Simulation summary

| formula | space group | system | functional | remark | result | lab value |
|---|---|---|---|---|---|---|
| CuCd2GaTe4 | I-42m | - | r2SCAN+rVV10 | - | density ρ 5.90 g cm⁻³; energy above the lowest-energy combination of other phases 24 meV per atom; E_coh 2.87 eV per atom | - |
| Cd3(BO3)2 | P-1 | - | r²SCAN | - | volume per atom 12.2 Å³/atom | Cd3(BO3)2 (Pnnm): volume 11.70 Å³/atom (290 K, diffraction) |
| Li3Cu8 (1-10) surface | P-1 | - | r²SCAN | - | electron work function 2.98 eV | - |
| Rb2MgH4 | Pnma | - | r²SCAN | - | volume per atom 20.4 Å³/atom | - |
| MgZn3S4 | P-43m | - | r2SCAN+rVV10 | no self-trapped carrier was found | self-trapping energy for holes 0.00 eV | - |
| Ti8NiZn3 | P4/mmm | - | r²SCAN | - | lowest E_f (antisite pair) 0.43 eV | - |
| dolomite-type CaSn(BO3)2 (10-14) surface | - | - | RPBE | relaxed again to a volume 8% larger than its try's | CO adsorption energy (RPBE) -0.18 eV | - |
| Fe4Co (110) surface | I4/m | - | r²SCAN | - | electron work function 4.00 eV | - |
| double perovskite Ba2YSbO6 | - | - | r2SCAN, averaged at 300 K, over all directions | - | ⟨mh*⟩ 2.19 m_0 | - |
| TlHg4Se5 | R3m | - | r²SCAN | - | net magnetization 0.00 μB per atom | - |
| CdBeSe2 | Pna21 | - | r2SCAN+U, scaled to measurement | - | Mn²⁺ luminescence energy from r2SCAN+U 2.24 eV | - |
| Lu24Cu23SbO72 | P-1 | - | r2SCAN+U | - | density ρ 8.80 g cm⁻³; energy above the lowest-energy combination of other phases 78 meV per atom | - |
| ZrTiS6 | Pm | - | r2SCAN+rVV10 | - | E_f -1.28 eV per atom | - |
| In4Sn3O12 | P-1 | - | r2SCAN+rVV10 | - | density ρ 7.29 g cm⁻³; energy above the lowest-energy combination of other phases 33 meV per atom; E_coh 4.80 eV per atom | In4Sn3O12 (rhombohedral, R-3): density 7.303 g/cm³ (calculated from X-ray cell) |
| La7PdNb24O72 | P1 | - | r²SCAN | - | theoretical energy gap 1.48 eV | - |
| TiVCu | P4/nmm | (001) surface | r²SCAN | - | r2SCAN-calculated hydrogen adsorption energy ΔE_H -0.93 eV; OH adsorption energy (r2SCAN) -1.951 eV; E_ads(H) − E_ads(OH) (r²SCAN) 1.02 eV | - |
| Ca2Bi2O5 | P-1 | - | r²SCAN | - | E_f -2.17 eV per atom | - |
| Cu2HgSnTe3Se | Cm | - | r2SCAN+rVV10 | - | density ρ 6.66 g cm⁻³; energy above the lowest-energy combination of other phases 16 meV per atom; E_coh 3.03 eV per atom; total DOS at the Fermi energy 0.03 per eV per atom | - |
| Ca2Pt2Si | C2/c | neutral Ca monovacancy (VCa) | r²SCAN | - | change in net spin moment caused by a single vacancy 0.00 μB | - |
| 1T-hafnium ditelluride | P-3m1 | - | r2SCAN+D4 | - | net magnetization 0.00 μB per atom | - |
| NiPdGe (101) surface | Pnma | ISPIN = 1 | r²SCAN | - | E_surf 1.44 J/m² | - |
| USb2O6 | C2/m | wavelength: 589 | HSE06 with independent particles | - | absorption coefficient α at λ = 589 nm from the HSE06 band structure 0 per μm; HSE06 high-frequency dielectric constant in the independent-particle approximation 4.63 | - |
| Pb2GeTeSe2 | P3m1 | - | derived from a search for surface states (r2SCAN+rVV10) | may differ on a face or cut of like energy | fraction of the bulk semilocal band gap retained at the surface 98 % | - |
| CaAg5Al7 (101) surface | Imm2 | - | the study of adsorption in HSE06 (starting from r2SCAN's structures) | on one of two sides that nearly tie | HSE06 adsorption energy difference (COOH minus HCOO) 1.293 eV; ΔE_ads(HCOO) at the HSE06 level -2.59 eV | - |
| CuPt2S4 | P2/m | neutral S monovacancy (VS), S-rich chemical potentials | HSE | - | formation enthalpy 1.64 eV | - |
| AlGeO3 | P-31m | - | G0W0 with spin-orbit coupling | - | theoretical energy gap 6.18 eV | - |
| LaBi15O24 | P1 | (10-1) surface | r²SCAN | - | E_surf 0.22 J/m² | - |
| Zr2Ti3Si4 | P21/c | (30-2) surface | r²SCAN | - | electron work function 3.89 eV | - |
| chalcopyrite magnesium germanium arsenide (116) surface | - | - | GGA-PBEsol | - | E_surf 0.68 J/m² | - |
| Ge4Te3Se (11-20) surface | R3m | - | r2SCAN+rVV10 | - | E_surf 0.44 J/m² | - |
| PtS (platinum(II) sulfide) | P42/m | F interstitial (F_i) | the study of a defect (r2SCAN, against HSE06's band edges) | - | defect formation energy at mid-gap under the most favorable growth conditions 1.73 eV; interstitial E_f at EF = Eg/2 (elemental chemical potential) -0.33 eV | - |
| Ba2Cd(BO3)2 | C2/m | - | derived from HSE06, and from the study of self-trapping (r2SCAN, with the carrier's self-interaction removed) | - | theoretical band-gap energy reduced by the depth of the small hole polaron level 3.19 eV | - |